Simulation summary

Task: estimate the Tersoff (force field) result for wurtzite ZnO (space group P63mc) (+1.6% uniaxial strain along [1-100]) (remark: without LO-TO splitting).
Answer: top zone-centre optical mode 686 1/cm
In the lab, ZnO (P63mc) shows a highest zone-centre phonon of 552 cm⁻¹ (the silent B1 mode, at 10 K, by inelastic neutron scattering, on a single crystal).

Task: estimate the r²SCAN+D3(BJ) result for Se5S (space group P1) (ε = +2% along [001], all other strain components zero).
Answer: calculated bandgap energy 1.17 eV

Q: What does PW91 give for SnPbSe2 (space group P4/mmm)?
A: The calculated bandgap energy is 0.00 eV.

Q: What does PET-MAD-S 1.6+D3(BJ) (machine-learned potential) give for GeSiN2O (space group Cm) (-2.4% biaxial strain in (100), no Poisson relaxation)?
A: The energy difference ΔE with respect to the unstrained lattice is 13.21 meV/atom and the ⟨σ_∥⟩ (tension positive) is -7.106 GPa.

Q: What does LDA give for a 2D sheet of InNbS3 (biaxially strained in plane by -0.75%)?
A: The energy difference ΔE with respect to the unstrained lattice is 1.260 meV/atom and the mean in-plane 2D stress (positive = tensile) is -0.869 N/m.

Task: estimate the HSE06@PBE result for W2TeO9 (space group P-3m1).
Answer: calculated lowest direct band-gap energy E_dir 3.690 eV

Q: What does SCAN give for Ag3Cu3Sn2 (space group Pm)?
A: The near-Fermi-level density of states (DOS, window half-width ≈ 0.2 eV) is 0.275 states/eV per atom.

Q: What does PBEsol give for CdZnSeTe (space group P3m1)?
A: The enthalpy of formation is -0.48 eV/atom.

Q: What does PET-OMat-S (machine-learned potential) give for MnFeAs (space group P4/nmm) ((001) plane strained biaxially by +1%)?
A: The energy difference ΔE with respect to the unstrained lattice is 1.340 meV/atom and the ⟨σ_∥⟩ (tension positive) is 1.587 GPa.

Task: estimate the PBE result for 10H-zinc(II) sulfide (space group P63mc) (under an applied pressure of 4.5 GPa).
Answer: hole eff. mass (directional harmonic avg.) 0.409 m0
As measured, ZnS (phase not stated) at ambient pressure has a hole mass of 0.59 m_e.

Task: estimate the PBEsol result for ordered CdSe0.25S0.75 (space group P-43m).
Answer: lowest zone-centre optic mode frequency (negative when imaginary) 48.81 1/cm and double refraction (n_e − n_o) 0.000

Task: estimate the PBE result for Ta5NbP6 (space group P-6).
Answer: enthalpy of formation -0.40 eV/atom

Q: What does PET-OMAD-S (machine-learned potential) give for In2GaAlN4 (space group I-4)?
A: The V/N is 13.0 Å3/atom.

Task: estimate the PET-OMat-S (machine-learned potential) result for C15 MgZn2 (space group Fd-3m).
Answer: V/N 16.7 Å3/atom
Experiment gives MgZn2 (P63/mmc) a volume of 16.23 Å³/atom (diffraction).

Task: estimate the optB88-vdW result for ordered GeS0.75Se1.25 (space group C2) ((001) plane strained biaxially by +2%) (remark: doubtful).
Answer: conduction-band effective mass 0.83 m0

Task: estimate the PBE result for Ga2AlNAs2 (space group P3m1).
Answer: near-Fermi-level density of states (DOS, window half-width ≈ 0.2 eV) 0.075 states/eV per atom, G_Hill 32.60 GPa, Young's modulus (Voigt–Reuss–Hill average) 86.10 GPa, elastic stiffness coefficient c11 114.4 GPa, elastic stiffness coefficient c12 72.11 GPa and elastic stiffness coefficient c13 43.16 GPa